Rh2Sn3Ge [Fmm2], on the lattice of Rh2InSn3
functional: DFT (PBEsol)
computed energy band gap: 0.0 eV

BeCd₃S₄ [P4̄3m]
functional: HISS
computed energy band gap: 3.2 eV

Na2CdSnTe4 [I-4]
functional: DD-r²SCANH
computed energy band gap: 2.4 eV

Ga4N2PSb [Cm]
functional: r²SCAN+SOC
computed energy band gap: 0.0 eV

ordered PbSe₁.₅S₀.₅ [Fmm2]
functional: vdW-DF-C09
computed energy band gap: 0.0 eV

1T-HfS2 [P-3m1]
functional: DD-r²SCANH
computed energy band gap: 2.1 eV
lab value: band gap = 2.06 eV (an indirect gap, at 20 K, by optical transmittance and thermoreflectance, on a single crystal)

MgTe [P4₂/mnm], at 1 GPa
functional: hybrid DFT (HSE06)
computed energy band gap: 3.4 eV
lab value: MgTe (phase not stated) at ambient pressure: band gap = 3.49 eV

Hf₂Zr₃VN₆ [P6̄2m]
functional: TM
computed energy band gap: 0.0 eV

N₂O [Pnma]
functional: rVV10
computed energy band gap: 5.6 eV

ScIn₂N₃ [P3̄m1], -0.75% (0001) biaxial strain
functional: DFT (PBEsol)
computed energy band gap: 1.2 eV

Zr2Ir3Cd2 [R-3m], -2.4% uniaxial strain along [1-100]
functional: HSEsol
computed energy band gap: 0.0 eV

MnB2 [P63/mmc], on the lattice of WB2
functional: AM05
computed energy band gap: 0.0 eV
lab value: unstrained MnB2 (P6/mmm): band gap = 0 eV (a metal, no gap)

Ti₂SiO₆ [C2]
functional: GW (G₀W₀@HSE06)
computed energy band gap: 7.0 eV

Ca₂TaO₃ [C2/m]
functional: HSEsol
remark: doubtful: a missing or small moment may come from starting with too little spin, or none
computed energy band gap: 0.0 eV

HfZrTa₂Si₂ [Cm]
functional: DFT (PBEsol)
computed energy band gap: 0.0 eV

AlBN2 [R3m], +2.25% shear strain between [1-100] and [0001]
functional: DD-r²SCANH
computed energy band gap: 4.9 eV

GaSiSb [P3̄m1], in the unit cell of GaGeSb
functional: hybrid DFT (HSE06)
computed energy band gap: 0.0 eV

Al5AsSb4 [Cm]
functional: HISS+SOC
computed energy band gap: 1.7 eV

In₁₀PN [P2/m]
functional: hybrid DFT (HSE06)
computed energy band gap: 0.0 eV

AgZnVSO₃ [P1]
functional: r²SCANh
computed energy band gap: 2.5 eV

Ga₃AlPBi₃ [Pmm2]
functional: mTASK
computed energy band gap: 0.0 eV

Rb₂LiAgThO₄ [Cm]
functional: HSE12
computed energy band gap: 4.1 eV

Sr₂Ag₂PSb [Amm2]
functional: BLYP
computed energy band gap: 0.0 eV

perovskite Ti₃AlC, biaxially strained by +2.4% in the (001) plane, cell otherwise fixed
functional: WC
computed energy band gap: 0.0 eV

NaLiMgTe2 [P3m1]
functional: LDA+SOC
computed energy band gap: 1.4 eV

Ca2BiIO6 [R3]
functional: AM05
remark: doubtful: it relaxed to a cell whose proportions differ from the given one's by over 8%
computed energy band gap: 1.9 eV

Li₅PS [P4/mmm], +1.6% strain along [001], no Poisson relaxation
functional: DSH
computed energy band gap: 2.5 eV

TlGaSSe [P63mc], +3.6% biaxial strain in the (0001) plane, other dimensions held
functional: HSE06+D3(BJ)
computed energy band gap: 0.5 eV

Mg₂Pd₂Al [Immm]
functional: AM05
computed energy band gap: 0.0 eV

RbOsF₆ [R3̄m], in the unit cell of CsOsF₆
functional: hybrid DFT (HSE06)
computed energy band gap: 3.7 eV

Mg2SeTe [P3m1], +4.5% shear strain between [0001] and [1-100]
functional: hybrid DFT (HSE06)
computed energy band gap: 2.6 eV

ordered Sc₀.₇₅Al₀.₂₅N [Pm3̄m], at 20 GPa
functional: PBE0
computed energy band gap: 2.0 eV